{"formula": "LiCuFeF6", "sg": "P4_2nm", "xc": "r2SCAN+U", "volume [Å³ per atom]": 11.1}
{"formula": "RbLaTc2O6", "sg": "P4/mmm", "xc": "DFT (r2SCAN)", "volume [Å³ per atom]": 12.6}
{"formula": "Ti9N", "sg": "C2/m", "xc": "DFT (r2SCAN)", "volume [Å³ per atom]": 15.7}
{"formula": "LiLaTiO4", "sg": "I4mm", "measured": "LiLaTiO4 (P4/nmm): volume 12.28 Å³/atom (diffraction)", "xc": "hybrid DFT (HSE06)", "volume [Å³ per atom]": 12.6}
{"formula": "K3La3Te2S4", "sg": "R-3m", "xc": "DFT (r2SCAN)", "volume [Å³ per atom]": 32.3}
{"formula": "MoI3", "sg": "Pmmn", "xc": "r2SCAN+D4", "volume [Å³ per atom]": 37.1}
{"formula": "ThTiO4", "sg": "P2_1/c", "xc": "DFT (r2SCAN)", "volume [Å³ per atom]": 12.6}
{"formula": "KLuTa2O7", "sg": "I-4m2", "xc": "hybrid DFT (HSE06)", "volume [Å³ per atom]": 13.5}